DFT results

BaAl2Ge2O8 feldspar / DFT (r2SCAN) / volume: 15.2 Å³ per atom [experiment: volume = 15.11 Å³/atom (diffraction)]
NaCu(SO4)F (C2/c) / r²SCAN+U / volume: 11.6 Å³ per atom
In2CrS4 (Imma) / DFT (r2SCAN) / volume: 21.8 Å³ per atom
AgAu5Zn2 (Pbam) / DFT (r2SCAN) / volume: 16.6 Å³ per atom
CsRbGa2As2O7 (Imm2) / DFT (r2SCAN) / volume: 19.0 Å³ per atom
Bi2InTe4 (R-3m) / r²SCAN+rVV10 / volume: 33.6 Å³ per atom
BaSrPd3P3 (Immm) / DFT (r2SCAN) / volume: 19.9 Å³ per atom
K2YP2S7 (C2) / r²SCAN+rVV10 / volume: 25.7 Å³ per atom
Mn7Fe3 (P21) / DFT (r2SCAN) / volume: 13.5 Å³ per atom
SrCo(PO4)2 (P-1) / r²SCAN+U / volume: 13.2 Å³ per atom
Sr3Au2Ga9 (Immm) / DFT (r2SCAN) / volume: 20.8 Å³ per atom
BaAu2Sn4 (P42/mnm) / DFT (r2SCAN) / volume: 26.5 Å³ per atom
TlCuGa2Br8 (P-3) / r²SCAN+rVV10 / volume: 28.6 Å³ per atom
HfNiAs2 (P4/nmm) / DFT (r2SCAN) / volume: 15.9 Å³ per atom
Rb2AcNp2O7 (P21) / r²SCAN+U / volume: 18.3 Å³ per atom
ordered AcW0.5Mo0.5N3 (P4mm) / DFT (r2SCAN) / volume: 13.7 Å³ per atom
Na3USn2Se6 (C2/m) / r²SCAN+rVV10 / volume: 26.1 Å³ per atom
La2MgS4 (Pnma) / r²SCAN+rVV10 / volume: 28.0 Å³ per atom
Al2Se3 (Cc) / DFT (r2SCAN) / volume: 25.4 Å³ per atom [experiment: volume = 24.63 Å³/atom (diffraction)]
SrIr4In6 (I-42m) / DFT (r2SCAN) / volume: 22.1 Å³ per atom
Rb2Cr2UO10 (P-1) / DFT (r2SCAN) / volume: 18.0 Å³ per atom
Tl2RhCl6 (R-3) / r²SCAN+rVV10 / volume: 24.4 Å³ per atom
CuCo5O8 (R-3m) / r²SCAN+U / volume: 9.6 Å³ per atom
Ir2MnGa (P4/mmm) / DFT (r2SCAN) / volume: 13.9 Å³ per atom